Simulation summary

Formula  Symmetry  Case  Theory  Remark  E_f [eV per atom]  measured
Ga1 N1  P63/mmc, no. 194  -  PBE+D3(BJ)  -  -0.01  Ga1 N1 (P63mc): formation enthalpy = -37.7 kcal/mol (standard heat of formation extracted from N2 equilibrium pressure curve, equilibrium N2 pressure)
F4 K1 La1  P-6m2, no. 187  -  GGA-PBEsol  -  -3.53  -
Al1 B1 N2  Pmma, no. 51  -  PET-OMat-S (machine-learned potential)  doubtful: it includes the strain energy of another functional's geometry  -0.85  -
orthorhombic PtSi  -  -  PET-MAD-S 1.6 (machine-learned potential)  -  -0.70  formation enthalpy = -120 kJ/mol (298.15 K)
Hf1 O4 Si1  Pc, no. 7  -  SevenNet-l3i5 (machine-learned potential)  -  -3.01  Hf1 O4 Si1 (hafnon (zircon structure), I41/amd): formation enthalpy = -2050.6 kJ/mol (298 K, drop solution calorimetry)
In2GaP2Bi  P3m1  -  PET-MAD-S 1.6 (machine-learned potential)  -  -0.24  -
Br6 Cd1 Cs2 Pb1  P4/mmm, no. 123  -  GGA-PBE  doubtful: it includes the strain energy of another functional's geometry  -1.47  -
Al8 Co1 Ni7  Pmmm, no. 47  -  LAK  doubtful: it includes the strain energy of another functional's geometry  -0.60  -
Ba3 O8 W2  R-3m, no. 166  -  GGA-PBE  -  -2.40  -
Fe1 Pd1  Pm-3m, no. 221  -  GGA-PBEsol  not the ground state  0.10  -
TiSe  Pm-3m  -  PW91  -  -0.86  TiSe (phase not stated): formation enthalpy = -222 kJ/mol (298.15 K, provisional value, uncertainty 42 kJ/mol, phase homogeneity range uncertain, calorimetry)
La1 Rb1 S6 Sn2  P4/mmm, no. 123  -  SevenNet-l3i5 (machine-learned potential)  -  -0.87  -
B4 Fe4 Pr1  P42/n, no. 86  -  GGA-PBE  -  -0.42  -
Pb2HfZrO6  P4/mmm  -  LAK  doubtful: it includes the strain energy of another functional's geometry  -2.83  -
Cr1 N5 Nb4  R-3m, no. 166  -  PET-OMat-S (machine-learned potential)  -  -0.81  -
Ag2 F7 Ni1 Sc1  Imma, no. 74  -  PBE+U  -  -2.64  -
B6 Co21 Mn2  Fm-3m, no. 225  -  GGA-PBE  -  -0.17  -
C1 Ge5  I-4m2, no. 119  -  GGA-PBE  -  0.41  -
Cd1 S2 Zn1  P3m1, no. 156  -  GGA-PBE  -  -0.69  -
Sc2O3  R-3c  -  LDA  doubtful: it includes the strain energy of another functional's geometry  -3.91  Sc2O3 (Ia-3): formation enthalpy = -1906.7 kJ/mol (298 K)
Cu3ZnSSe3  Pm  -  PET-OMat-S (machine-learned potential)  -  -0.26  -
Cs1 F1 I5 Rb1 Sn1  Imm2, no. 44  -  r²SCAN  -  -1.46  -
Bi3SbSe6  -  sheet  PW91  doubtful: it includes the strain energy of another functional's geometry  -0.33  -
Au1 Mg1 Na4  I422, no. 97  -  PW91  doubtful: it includes the strain energy of another functional's geometry  -0.15  -